- NaTlS (P4/nmm): r2SCAN+rVV10 atomic volume 24.7 A^3/atom
- tetragonal Al<sub>2</sub>Mn<sub>3</sub>Fe (No. 123): r2SCAN+rVV10 magnetization M 2.00 Bohr magnetons per atom
- cubic MnZrCa<sub>2</sub>O<sub>6</sub> (No. 225): DFT-HSE06 (remark: not the ground state) magnetization M 0.30 Bohr magnetons per atom
- tetragonal Y<sub>2</sub>GeMoO<sub>8</sub> (No. 82): r2SCAN-L atomic volume 12.0 A^3/atom
- hexagonal Cu<sub>2</sub>SrMg (No. 194): DFT (LDA) DOS within ~0.2 eV of E<sub>F</sub> 0.454 states/eV per atom
- tetragonal PbCaO<sub>2</sub>S (No. 99): DFT-PBEsol atomic volume 18.4 A^3/atom
- hexagonal NiTaGe (No. 186): DFT-HSE06 E<sub>f</sub> -0.44 eV atom⁻¹
- tetragonal SnCdLi<sub>2</sub>Te<sub>4</sub> (No. 121): DFT-HSE06 (remark: doubtful) effective mass of electrons 0.18 m_e
- BaHgGa2Al (I-4m2), on the lattice of BaZnGa2Al: DFT-r2SCAN DOS within ~0.2 eV of E<sub>F</sub> 0.260 states/eV per atom
- monoclinic PtSnCa<sub>2</sub>O<sub>6</sub> (No. 12): DFT-r2SCAN hole effective mass m<sub>h</sub>* harmonically averaged over directions 2.919 m_e, Hill shear modulus 78.72 GPa, Young's modulus (Voigt–Reuss–Hill average) 202.6 GPa, Γ-point frequency of the computational cell's topmost phonon branch 699.5 cm^-1, energy relative to the composition-weighted average of CaPtO<sub>3</sub> and CaSnO<sub>3</sub> in their Cmcm forms 10.44 meV/atom, Poisson's ratio (Voigt–Reuss–Hill average) 0.287
- Ga2AlB2P5 (Cm): DFT-PBEsol (remark: without LO-TO splitting) top zone-centre optical mode 685 cm^-1
- triclinic MnTa<sub>4</sub> (No. 2): PET-OMat-S (machine-learned potential) atomic volume 16.8 A^3/atom
- trigonal RuNb<sub>2</sub> (No. 164), under 8 GPa: DFT-PBEsol (remark: without LO-TO splitting) top zone-centre optical mode 263 cm^-1
- orthorhombic Ir<sub>2</sub>Zr (No. 65): HISS atomic volume 15.9 A^3/atom [measured: Ir2Zr (Fd-3m): volume 16.61 Å³/atom (diffraction)]
- InGaN2 (P-4m2): DFT-r2SCAN atomic volume 13.4 A^3/atom
- rhombohedral Ge<sub>3</sub>BiGaTe<sub>6</sub> (No. 160): rVV10 wavenumber of the lowest-lying optical phonon at the Brillouin zone centre (negative if imaginary) 11.64 cm^-1